DFT results

Task: estimate the DFT (PBE) result for Zn2Cd2Se3Te (Pmm2, No. 25).
Answer: mean atomic volume 28.0 Å³/atom

Q: What does Stillinger-Weber (force field) give for Cd2HgZnS4 (P3m1, No. 156) (ε_biax = +0.8% in the (0001) plane)?
A: The mean atomic volume is 23.7 Å³/atom.

Q: What does PET-MAD-S 1.6 (machine-learned potential) give for CsCl-type CoGa (uniaxial [111] strain of -0.8%)?
A: The mean atomic volume is 11.4 Å³/atom.
In experiments on unstrained CoGa (Pm-3m), the volume is 11.92 Å³/atom (diffraction).

Q: What does PBE+D3(BJ) give for AlB3N3P (P3m1, No. 156)?
A: The mean atomic volume is 10.6 Å³/atom.

Task: estimate the CHGNet 0.3.0 (machine-learned potential) result for Sc3In2Ga3 (P-6m2, No. 187).
Answer: mean atomic volume 21.1 Å³/atom

Q: What does SevenNet-l3i5 (machine-learned potential) give for KBiTe2 (R-3m) (-0.8% biaxial strain in the (0001) plane)?
A: The mean atomic volume is 37.7 Å³/atom.

Q: What does DFT (PBEsol) give for Cs3Rb2Br2I3 (I4/mmm, No. 139)?
A: The mean atomic volume is 49.5 Å³/atom.

Task: estimate the DFT (PBEsol) result for BiAlO3 (R3m, No. 160).
Answer: mean atomic volume 11.0 Å³/atom

Q: What does DFT (PBEsol) give for Y2Sc2GaN5 (R3m, No. 160)?
A: The mean atomic volume is 12.1 Å³/atom.

Task: estimate the DFT (PBE) result for HfZrC2 (P4/mmm, No. 123).
Answer: mean atomic volume 12.8 Å³/atom

Task: estimate the PET-MAD-S 1.6 (machine-learned potential) result for GeBi2Te4 (I-4m2, No. 119).
Answer: mean atomic volume 33.7 Å³/atom
As measured, GeBi2Te4 (R-3m) has a volume of 29.61 Å³/atom (diffraction).

Q: What does DFT (PBE) give for Ti2NbVS8 (Pmmm)?
A: The mean atomic volume is 19.5 Å³/atom.